Calculated properties

When Mn6Y2O9 (C2/m) is calculated with a learned potential, on a structure that the potential relaxed and DFT didn't, the MLIP-relaxed volume (no DFT relaxation) is 12.57 Å³/atom, the formation energy from a machine-learning potential on its own relaxed structure without DFT relaxation is -2.556 eV per atom and the MLP-predicted formation energy with respect to competing phases for a structure relaxed by the MLP only, without DFT is 57 meV per atom.
We ran a learned potential, on a structure that the potential relaxed and DFT didn't on Fe4CuS4 (P4mm) and found that its MLIP-relaxed volume (no DFT relaxation) is 15.50 Å³/atom, its formation energy from a machine-learning potential on its own relaxed structure without DFT relaxation is -0.364 eV per atom and its MLP-predicted formation energy with respect to competing phases for a structure relaxed by the MLP only, without DFT is 63 meV per atom.
When Sb2TeO8 (Cmmm) is calculated with a learned potential, on a structure that the potential relaxed and DFT didn't, the MLIP-relaxed volume (no DFT relaxation) is 13.06 Å³/atom, the formation energy from a machine-learning potential on its own relaxed structure without DFT relaxation is -1.177 eV per atom and the MLP-predicted formation energy with respect to competing phases for a structure relaxed by the MLP only, without DFT is 148 meV per atom.
When NiLa4NaO8 (C2/m) is calculated with a learned potential, on a structure that the potential relaxed and DFT didn't, the MLIP-relaxed volume (no DFT relaxation) is 13.63 Å³/atom, the formation energy from a machine-learning potential on its own relaxed structure without DFT relaxation is -3.055 eV per atom and the MLP-predicted formation energy with respect to competing phases for a structure relaxed by the MLP only, without DFT is 25 meV per atom.
When Al2BaB2O7 (Pmn2_1) is calculated with a learned potential, on a structure that the potential relaxed and DFT didn't, the MLIP-relaxed volume (no DFT relaxation) is 10.84 Å³/atom, the formation energy from a machine-learning potential on its own relaxed structure without DFT relaxation is -3.205 eV per atom and the MLP-predicted formation energy with respect to competing phases for a structure relaxed by the MLP only, without DFT is 24 meV per atom.
We ran a learned potential, on a structure that the potential relaxed and DFT didn't on Li5BO4 (Cmc2_1) and found that its MLIP-relaxed volume (no DFT relaxation) is 7.88 Å³/atom, its formation energy from a machine-learning potential on its own relaxed structure without DFT relaxation is -2.329 eV per atom and its MLP-predicted formation energy with respect to competing phases for a structure relaxed by the MLP only, without DFT is 76 meV per atom.
We ran a learned potential, on a structure that the potential relaxed and DFT didn't on NaCoGeO4 (P-6) and found that its MLIP-relaxed volume (no DFT relaxation) is 9.20 Å³/atom, its formation energy from a machine-learning potential on its own relaxed structure without DFT relaxation is -1.762 eV per atom and its MLP-predicted formation energy with respect to competing phases for a structure relaxed by the MLP only, without DFT is 43 meV per atom.
When Al3GaS4 (P3m1) is calculated with a learned potential, on a structure that the potential relaxed and DFT didn't, the MLIP-relaxed volume (no DFT relaxation) is 21.55 Å³/atom, the formation energy from a machine-learning potential on its own relaxed structure without DFT relaxation is -1.014 eV per atom and the MLP-predicted formation energy with respect to competing phases for a structure relaxed by the MLP only, without DFT is 88 meV per atom.
When WV2C2 (Pbcn) is calculated with a learned potential, on a structure that the potential relaxed and DFT didn't, the MLIP-relaxed volume (no DFT relaxation) is 10.63 Å³/atom, the formation energy from a machine-learning potential on its own relaxed structure without DFT relaxation is -0.394 eV per atom and the MLP-predicted formation energy with respect to competing phases for a structure relaxed by the MLP only, without DFT is 56 meV per atom.
When K2C2O5 (C2) is calculated with a learned potential, on a structure that the potential relaxed and DFT didn't, the MLIP-relaxed volume (no DFT relaxation) is 15.12 Å³/atom, the formation energy from a machine-learning potential on its own relaxed structure without DFT relaxation is -1.831 eV per atom and the MLP-predicted formation energy with respect to competing phases for a structure relaxed by the MLP only, without DFT is -10 meV per atom.
We ran a learned potential, on a structure that the potential relaxed and DFT didn't on Sc3CNHCl (P2/m) and found that its MLIP-relaxed volume (no DFT relaxation) is 13.25 Å³/atom, its formation energy from a machine-learning potential on its own relaxed structure without DFT relaxation is -1.483 eV per atom and its MLP-predicted formation energy with respect to competing phases for a structure relaxed by the MLP only, without DFT is 33 meV per atom.
When Fe5NaO8 (F-43m) is calculated with a learned potential, on a structure that the potential relaxed and DFT didn't, the MLIP-relaxed volume (no DFT relaxation) is 10.89 Å³/atom, the formation energy from a machine-learning potential on its own relaxed structure without DFT relaxation is -1.709 eV per atom and the MLP-predicted formation energy with respect to competing phases for a structure relaxed by the MLP only, without DFT is 69 meV per atom.
We ran a learned potential, on a structure that the potential relaxed and DFT didn't on Co4TiMg3Ge4 (Pm) and found that its MLIP-relaxed volume (no DFT relaxation) is 14.51 Å³/atom, its formation energy from a machine-learning potential on its own relaxed structure without DFT relaxation is -0.339 eV per atom and its MLP-predicted formation energy with respect to competing phases for a structure relaxed by the MLP only, without DFT is 39 meV per atom.
When Cu4SiAs2P6 (P-1) is calculated with a learned potential, on a structure that the potential relaxed and DFT didn't, the MLIP-relaxed volume (no DFT relaxation) is 16.94 Å³/atom, the formation energy from a machine-learning potential on its own relaxed structure without DFT relaxation is -0.118 eV per atom and the MLP-predicted formation energy with respect to competing phases for a structure relaxed by the MLP only, without DFT is 23 meV per atom.
We ran a learned potential, on a structure that the potential relaxed and DFT didn't on Ho2Ba3O6 (R-3c) and found that its MLIP-relaxed volume (no DFT relaxation) is 17.52 Å³/atom, its formation energy from a machine-learning potential on its own relaxed structure without DFT relaxation is -3.355 eV per atom and its MLP-predicted formation energy with respect to competing phases for a structure relaxed by the MLP only, without DFT is 20 meV per atom.
We ran a learned potential, on a structure that the potential relaxed and DFT didn't on LiSi2BN4 (Pc) and found that its MLIP-relaxed volume (no DFT relaxation) is 8.28 Å³/atom, its formation energy from a machine-learning potential on its own relaxed structure without DFT relaxation is -1.140 eV per atom and its MLP-predicted formation energy with respect to competing phases for a structure relaxed by the MLP only, without DFT is 166 meV per atom.
We ran a learned potential, on a structure that the potential relaxed and DFT didn't on Pd12ScCa3Ge2 (R-3m) and found that its MLIP-relaxed volume (no DFT relaxation) is 17.34 Å³/atom, its formation energy from a machine-learning potential on its own relaxed structure without DFT relaxation is -0.703 eV per atom and its MLP-predicted formation energy with respect to competing phases for a structure relaxed by the MLP only, without DFT is 43 meV per atom.
We ran a learned potential, on a structure that the potential relaxed and DFT didn't on ZrY2CaO6 (R3) and found that its MLIP-relaxed volume (no DFT relaxation) is 13.92 Å³/atom, its formation energy from a machine-learning potential on its own relaxed structure without DFT relaxation is -3.784 eV per atom and its MLP-predicted formation energy with respect to competing phases for a structure relaxed by the MLP only, without DFT is 45 meV per atom.
When FeAsO4 (I41md) is calculated with a learned potential, on a structure that the potential relaxed and DFT didn't, the MLIP-relaxed volume (no DFT relaxation) is 9.61 Å³/atom, the formation energy from a machine-learning potential on its own relaxed structure without DFT relaxation is -1.531 eV per atom and the MLP-predicted formation energy with respect to competing phases for a structure relaxed by the MLP only, without DFT is 52 meV per atom. In experiments on FeAsO4 (P21/c), the volume is 12.36 Å³/atom (diffraction) and the formation enthalpy is -899 kJ/mol (298.15 K, calorimetry).
When TiMnSb (P63mc) is calculated with a learned potential, on a structure that the potential relaxed and DFT didn't, the MLIP-relaxed volume (no DFT relaxation) is 18.18 Å³/atom, the formation energy from a machine-learning potential on its own relaxed structure without DFT relaxation is -0.206 eV per atom and the MLP-predicted formation energy with respect to competing phases for a structure relaxed by the MLP only, without DFT is 169 meV per atom.
When TaMnO3F (Cc) is calculated with a learned potential, on a structure that the potential relaxed and DFT didn't, the MLIP-relaxed volume (no DFT relaxation) is 12.10 Å³/atom, the formation energy from a machine-learning potential on its own relaxed structure without DFT relaxation is -2.904 eV per atom and the MLP-predicted formation energy with respect to competing phases for a structure relaxed by the MLP only, without DFT is 46 meV per atom.
When LiNbN2 (P63/mmc) is calculated with a learned potential, on a structure that the potential relaxed and DFT didn't, the MLIP-relaxed volume (no DFT relaxation) is 10.47 Å³/atom, the formation energy from a machine-learning potential on its own relaxed structure without DFT relaxation is -0.937 eV per atom and the MLP-predicted formation energy with respect to competing phases for a structure relaxed by the MLP only, without DFT is 65 meV per atom.
We ran a learned potential, on a structure that the potential relaxed and DFT didn't on Ni2Mn2AsP (P-4m2) and found that its MLIP-relaxed volume (no DFT relaxation) is 14.16 Å³/atom, its formation energy from a machine-learning potential on its own relaxed structure without DFT relaxation is -0.383 eV per atom and its MLP-predicted formation energy with respect to competing phases for a structure relaxed by the MLP only, without DFT is 126 meV per atom.
We ran a learned potential, on a structure that the potential relaxed and DFT didn't on NiSc2Si2 (P4/mbm) and found that its MLIP-relaxed volume (no DFT relaxation) is 15.79 Å³/atom, its formation energy from a machine-learning potential on its own relaxed structure without DFT relaxation is -0.794 eV per atom and its MLP-predicted formation energy with respect to competing phases for a structure relaxed by the MLP only, without DFT is 73 meV per atom.
When Y2LiSbO6 (R3) is calculated with a learned potential, on a structure that the potential relaxed and DFT didn't, the MLIP-relaxed volume (no DFT relaxation) is 12.47 Å³/atom, the formation energy from a machine-learning potential on its own relaxed structure without DFT relaxation is -2.954 eV per atom and the MLP-predicted formation energy with respect to competing phases for a structure relaxed by the MLP only, without DFT is 86 meV per atom.
When Cu5Li2Si3 (Amm2) is calculated with a learned potential, on a structure that the potential relaxed and DFT didn't, the MLIP-relaxed volume (no DFT relaxation) is 12.02 Å³/atom, the formation energy from a machine-learning potential on its own relaxed structure without DFT relaxation is -0.072 eV per atom and the MLP-predicted formation energy with respect to competing phases for a structure relaxed by the MLP only, without DFT is 89 meV per atom.
When SnCsI3 (C2/m) is calculated with a learned potential, on a structure that the potential relaxed and DFT didn't, the MLIP-relaxed volume (no DFT relaxation) is 45.07 Å³/atom, the formation energy from a machine-learning potential on its own relaxed structure without DFT relaxation is -1.029 eV per atom and the MLP-predicted formation energy with respect to competing phases for a structure relaxed by the MLP only, without DFT is 41 meV per atom. In experiments on SnCsI3 (Pnma), the volume is 43.59 Å³/atom (300 K, diffraction).
We ran a learned potential, on a structure that the potential relaxed and DFT didn't on LaCo2O4 (I-4) and found that its MLIP-relaxed volume (no DFT relaxation) is 13.36 Å³/atom, its formation energy from a machine-learning potential on its own relaxed structure without DFT relaxation is -2.065 eV per atom and its MLP-predicted formation energy with respect to competing phases for a structure relaxed by the MLP only, without DFT is 154 meV per atom.
We ran a learned potential, on a structure that the potential relaxed and DFT didn't on Nd2MgO4 (Cmce) and found that its MLIP-relaxed volume (no DFT relaxation) is 12.86 Å³/atom, its formation energy from a machine-learning potential on its own relaxed structure without DFT relaxation is -3.493 eV per atom and its MLP-predicted formation energy with respect to competing phases for a structure relaxed by the MLP only, without DFT is 70 meV per atom.
We ran a learned potential, on a structure that the potential relaxed and DFT didn't on NbMnO3F (Cc) and found that its MLIP-relaxed volume (no DFT relaxation) is 12.12 Å³/atom, its formation energy from a machine-learning potential on its own relaxed structure without DFT relaxation is -2.773 eV per atom and its MLP-predicted formation energy with respect to competing phases for a structure relaxed by the MLP only, without DFT is 50 meV per atom.
When Sr2SbN3 (Cmc21) is calculated with a learned potential, on a structure that the potential relaxed and DFT didn't, the MLIP-relaxed volume (no DFT relaxation) is 18.94 Å³/atom, the formation energy from a machine-learning potential on its own relaxed structure without DFT relaxation is -0.495 eV per atom and the MLP-predicted formation energy with respect to competing phases for a structure relaxed by the MLP only, without DFT is 136 meV per atom.
When LaZrF7 (Cmcm) is calculated with a learned potential, on a structure that the potential relaxed and DFT didn't, the MLIP-relaxed volume (no DFT relaxation) is 19.50 Å³/atom, the formation energy from a machine-learning potential on its own relaxed structure without DFT relaxation is -4.105 eV per atom and the MLP-predicted formation energy with respect to competing phases for a structure relaxed by the MLP only, without DFT is 105 meV per atom.